Computed values

With optB88-vdW, we obtain for bcc Ag a mean atomic volume of 18.4 Å³ per atom. Measurements on Ag (Fm-3m) find a volume of 17.05 Å³/atom (293 K, diffraction).

Calculations on SnGe in Imm2 (+1% uniaxial strain along [010]) with r2SCAN yield a distance from Ge to its farthest first-shell neighbor of 2.665 angstrom and an average transverse strain of -0.236 %.

With r2SCAN, we obtain for ordered SrZr₀.₅Ti₀.₅O₃ in Pmm2 (pressurized to 2 GPa) (remark: doubtful) a directionally averaged hole effective mass (harmonic mean) of 1.347 m_e.

With PBE, we obtain for Hf3TiO8 in Pmm2 (remark: doubtful) a m_e* of 3.57 m_e.

Calculations on trigonal Te in P3₁21 with PBEsol+D4 yield a bulk modulus of 44 GPa. Experimentally, it has a bulk modulus of 23 GPa (298 K, isothermal).

Calculations on YGa₃ in Pm3̄m (in the ScGa₃ lattice) with LDA yield a D(E) averaged from about 0.2 eV below to about 0.2 eV above E_F of 0.378 states/eV per atom.

With Stillinger-Weber (force field), we obtain for Cd6HgTe7 in R3m (+1.5% uniaxial strain along [0001]) an energy difference ΔE with respect to the unstrained lattice of 1.362 meV/atom and a σ_uniaxial (tensile > 0) of 0.878 GPa.

With PBEsol, we obtain for Tl2CdGeTe4 in I-42m (-1% uniaxial strain along [001]) a lattice constant a of 8.344 angstrom, a c of 6.906 angstrom, a calculated density of 7.626 g/cc, an average nearest-neighbor distance of 2.858 angstrom, a minimum first-shell distance around Ge of 2.629 angstrom and a distance from Ge to its farthest first-shell neighbor of 2.629 angstrom. As measured, unstrained Tl2CdGeTe4 (I-42m) has a = 8.383 Å.